Computed values

Mg₃O₈Ti₃ (C2/c) was studied in r2SCAN+U, where its mean atomic volume equals 10.9 Å3/atom.
In experiments on FeS (P4/nmm), the volume is 16.98 Å³/atom (diffraction). Within r²SCAN, mackinawite (FeS) (P4/nmm) is found to have a mean atomic volume of 19.5 Å3/atom.
MnAuSi2 (C2/m) was studied in r²SCAN, where its mean atomic volume equals 13.5 Å3/atom.
Within r²SCAN, GeRuTi₄ (Cmc2₁) is found to have a mean atomic volume of 16.1 Å3/atom.